DFT results

rock-salt NaBr (space group Fm-3m), +1.5% biaxial strain in the (111) plane, other dimensions held; GW (G0W0@PBE); calculated electronic band gap: 6.4 eV; vs experiment: unstrained NaBr (NaCl structure, Fm-3m): band gap = 7.5 eV (approximate value)
Mn2FeNi (space group P4/mmm, No. 123); optB88-vdW; atomic volume: 12 Å3/atom
Rb3TaO8 (space group I-42m, No. 121); LDA; calculated electronic band gap: 3.2 eV
EuZn2PAs (space group P3m1, No. 156); SevenNet-0 (machine-learned potential); atomic volume: 21 Å3/atom
YLaAl2O6 (space group R3), on the lattice of YLuAl2O6; r2SCAN; calculated electronic band gap: 4.8 eV
ordered Mg0.5Hg0.5Se0.5Te0.5 (space group R3m, No. 160); PBE; C33: 59.22 GPa; C44: 11.31 GPa; Poisson's ratio from the Hill-averaged bulk and shear moduli: 0.338; polycrystalline longitudinal elastic wave velocity vl: 3.151 km s⁻¹; vt (polycrystal): 1.560 km s⁻¹; θD^el: 164.4 K
FeB-type MnB (space group Pnma), at 3 GPa; PET-OMat-S (machine-learned potential); atomic volume: 8 Å3/atom; vs experiment: MnB (Pnma) at ambient pressure: volume = 8.59 Å³/atom (300 K, diffraction)
YSc2InN4 (space group I-4m2, No. 119); vdW-DF (remark: doubtful: it includes the strain energy of another functional's geometry); formation enthalpy: -1.5 eV atom⁻¹
ordered Hf0.25Zr0.5Ti0.25N (space group Pmm2, No. 25); PBE; N(E) within ~0.2 eV of EF: 0.372 states/eV per atom
Rb2MgNiF6 (space group R-3m, No. 166); r2SCAN; highest spin magnetic moment among all atomic sites: 1.760 Bohr magnetons
Ge2In2STe4 (space group Cm); r2SCAN (remark: doubtful: the gap is so narrow that the bands may be crossed or inverted); calculated direct gap Eg,dir: 0.627 eV
InGa3Al2N6 (space group P3m1); PET-OMAD-S (machine-learned potential); frequency of the lowest Γ-point optical mode (negative values denote imaginary frequencies): 62.85 1/cm
Ti2WC3 (space group I4/mmm); MACE-MPA-0 (machine-learned potential); atomic volume: 10 Å3/atom
Sb2OS2, 2D sheet, in-plane uniaxial ε = +4.8%, ⊥ shortest lattice translation; HSE06; calculated direct gap Eg,dir: 2.935 eV
Cu7In3 (space group C2, No. 5), uniaxial [010] strain of -2%; PBE; atomic volume: 15 Å3/atom; vs experiment: unstrained Cu7In3 (P-1): volume = 14.67 Å³/atom (diffraction)
Ba2TiPbO6 (space group Fm-3m, No. 225); LDA; average electron effective mass: 0.36 m_0
SrAu5 (space group P6/mmm, No. 191); revPBE; N(E) within ~0.2 eV of EF: 0.375 states/eV per atom
Sb2Te3, 2D sheet, biaxially strained in plane by -1.5%; PBE; EA: 4.2 eV
Sn2Si3 (space group Imm2), +0.75% shear strain between [100] and [001]; r2SCAN; N(E) within ~0.2 eV of EF: 0.051 states/eV per atom
WMo3STe7 (space group Pm), +4.5% shear strain between [010] and [001]; r²SCAN+D3(BJ); mean nearest-neighbour distance: 2.675 Å; shortest W–neighbor distance in the first coordination shell: 2.575 Å; d_max from W to its first coordination shell: 2.956 Å
ordered Cd0.4Zn0.6S0.6Se0.4 (space group R3m, No. 160), uniaxial [0001] strain of +1.5%; MACE-MPA-0+D3(BJ) (machine-learned potential); E_strain: 1.492 meV per atom; uniaxial stress (+ tensile, − compressive): 1.395 GPa
ordered Ba0.5Ca0.5TiO3 (space group P4/mmm, No. 123); RPBE (remark: doubtful); hole effective mass (harmonic mean over directions): 1.204 m_0
Sc2InGaN4 (space group Pmm2), +1% biaxial strain in the (001) plane; LDA; calculated electronic band gap: 1.5 eV
ScIn2BN4 (space group Pm); BLYP; average electron effective mass: 0.20 m_0